Computed values

At the DFT-HSE06 level, SnPb4S2Te3 [No. 107] (+0.8% biaxial strain parallel to (001)) shows a calculated bandgap energy of 0.39 eV.

According to DFT (LDA), Mo2WN [No. 194] has a calculated bandgap energy of 0.00 eV.

According to TASK, Sb4TeSe3Cl4 [P3m1] (-1.6% biaxial strain in the (0001) plane) has a calculated bandgap energy of 1.99 eV.

According to r²SCAN+rVV10, ZrTi4Co [P4/mmm] has a calculated bandgap energy of 0.00 eV.

At the DFT-r2SCAN level, Au2InPd7Sn2 [No. 8] shows a calculated bandgap energy of 0.00 eV.

According to DFT-HSE06, MgIn2SiN4 [No. 121] has a calculated bandgap energy of 2.51 eV.

According to DFT-HSE06, Sn2Si4C3Ge3 [Pmm2] (+2% biaxial strain in the (010) plane, other dimensions held) has a calculated bandgap energy of 0.47 eV.

At the DFT-HSE06 level, ordered In0.8Al0.2N [No. 8] (-0.5% biaxial strain parallel to (001)) shows a calculated bandgap energy of 1.11 eV.

According to DFT-HSE06, Mo5Ge3 [No. 140] (uniaxial strain ε = -1.5% along [001]) has a calculated bandgap energy of 0.00 eV. In experiments on unstrained Mo5Ge3 (I4/mcm), the band gap is 0 eV (metallic, no gap).

At the SCAN0 level, ordered Hf0.75Zr0.25S2 [No. 166] (uniaxial strain ε = +3.6% along [1-100]) (remark: doubtful: the step to a band edge, which was taken from another method's bands, may not hold here) shows a calculated bandgap energy of 2.71 eV.

At the DFT-HSE06 level, Sn3P4 [No. 215] shows a calculated bandgap energy of 1.53 eV.

At the HISS level, LaMnSbO6 [P312] shows a calculated bandgap energy of 4.87 eV.

According to DFT-HSE06, BaAu2 [No. 65] has a calculated bandgap energy of 0.00 eV.

At the DFT-r2SCAN level, CaYCo2Ga [No. 44] shows a calculated bandgap energy of 0.00 eV.

At the HSEsol level, CsHgTlCl6 [No. 149] (uniaxial strain ε = +3% along [11-20]) shows a calculated bandgap energy of 3.22 eV.

At the TASK level, MgSnBr6 [No. 148] shows a calculated bandgap energy of 2.28 eV.

According to DFT-PBEsol, MgRh6Pd [No. 12] has a calculated bandgap energy of 0.00 eV.

At the DFT-PBEsol level, ZrSnSi2O8 [No. 82] (-1.5% biaxial strain parallel to (001)) shows a calculated bandgap energy of 3.11 eV.

At the DFT-PBEsol level, Ti5Mo3 [No. 123] (remark: doubtful: it relaxed to a cell whose proportions differ from the given one's by over 8%) shows a calculated bandgap energy of 0.00 eV. As measured, Ti0.625Mo0.375 (alloy, bcc, Im-3m) has a band gap of 0 eV (a metal, no gap).

According to M06-2X, Na3NO3Se [No. 161] (with the lattice vectors of Ag3NO3Se) has a calculated bandgap energy of 6.37 eV.

According to optPBE-vdW, Ni5Al3 [No. 156] (treated as non-magnetic) has a calculated bandgap energy of 0.00 eV.

According to DFT-HSE06, Al4NP2Sb [No. 25] (with the lattice vectors of Ga4NP2Sb) has a calculated bandgap energy of 0.00 eV.

At the DFT-r2SCAN level, cubic BaZrO3 [Pm-3m] (-2% biaxial strain in the (110) plane) shows a calculated bandgap energy of 3.66 eV. Experimentally, unstrained BaZrO3 (perovskite, Pm-3m) has a band gap of 5.0 eV (powder, optical spectroscopy).

According to DFT-PBEsol, In2Ga2BAs5 [No. 160] (-4.5% equibiaxial strain in (0001), other strain components zero) has a calculated bandgap energy of 0.00 eV.

At the DFT-HSE06 level, Hf6CO2 [No. 162] shows a calculated bandgap energy of 0.00 eV.

At the DFT-PBEsol level, Pd6MnNiS8 [No. 10] (uniaxial strain ε = +1% along [100]) shows a calculated bandgap energy of 0.00 eV.

At the PBE0 level, Sc3InSe3S3 [No. 146] shows a calculated bandgap energy of 2.67 eV.

At the DFT (LDA) level, PbS2 [No. 186] (remark: doubtful: it relaxed to a cell whose proportions differ from the given one's by over 8%) shows a calculated bandgap energy of 0.00 eV.

At the HSE06+D3 level, HSbSe2 [No. 12] shows a calculated bandgap energy of 1.35 eV.

According to DFT-r2SCAN, CaPd3Si2 [P6/mmm] has a calculated bandgap energy of 0.00 eV.

According to HSE06@PBE, anosovite-type Ta3N5 (+3% strain along the [100] axis, no transverse cell relaxation) has a calculated bandgap energy of 2.36 eV.

According to WC, niccolite (NiAs) (+1.5% biaxial strain parallel to (10-10)) has a calculated bandgap energy of 0.00 eV. In the lab, unstrained NiAs (niccolite, P63/mmc) shows a band gap of 0 eV (metallic, no gap).